Formula; Space group; System; Functional; Remark; Maximum zone-center phonon frequency (no LO-TO splitting) [cm^-1]; experiment
α-AuO₂F₆; -; under 1 GPa; rVV10; without LO-TO splitting; 1656; -
Rb₄HClBr₂; P2/m; -; SevenNet-0 (machine-learned potential); without LO-TO splitting; 568; -
InBiTa₂O₈; P1̄; ε_biax = +1.6% in the (001) plane; DFT-r2SCAN; without LO-TO splitting; 875; -
BaSbAsO₆; P312; under 16 GPa; DFT-HSE06; without LO-TO splitting; 785; -
Y₃Co₂Ga; P4/mmm; -2.25% biaxial (001) strain at constant perpendicular cell length; SevenNet-l3i5 (machine-learned potential); without LO-TO splitting; 198; -
Pd₅Pt; P4/mmm; with the lattice vectors of Pd₅Ni; EAM (force field); without LO-TO splitting; 228; -
KAuSe₂; P4/mbm; ε_biax = -3% in the (100) plane; DFT-r2SCAN; without LO-TO splitting; 233; unstrained KAuSe2 (P4/mbm): highest zone-centre phonon 231 cm⁻¹ (far-infrared absorption)
Na2Li4PSb; Pmm2; -; optPBE-vdW; without LO-TO splitting; 447; -